DFT results

PET-OMat-S (machine-learned potential) gives RuNi3Sn4 (R3) an atomic volume of 16.7 A^3/atom.

DFT (LDA) gives NbMoSe2S2 (P3m1) (P3m1 order with 20% unlike pairs) a mean density of states in a window of roughly ±0.4 eV centred on EF of 0.395 states/eV per atom and an energy per atom referenced to the P3m1-ordered phase with 40% unlike pairs of -6.891 meV per atom.

EAM (force field) gives Pd₂Co₅Fe (#156) an isotropic shear modulus μ (Hill approximation) of 55.49 GPa, a modulus of elasticity (Hill average) of 150.3 GPa, a C11 of 247.9 GPa, a C12 of 153.4 GPa, a C13 of 114.5 GPa and a C33 of 288.4 GPa.

DFT-r2SCAN predicts that HfBaN₂ (#160) (+2.4% biaxial strain in the (0001) plane) has a calculated smallest valence-to-conduction band gap at the same k-point of 2.519 eV. Experimentally, unstrained HfBaN2 (P4/nmm) has a smallest direct gap of 2.18 eV (298 K, diffuse reflectance).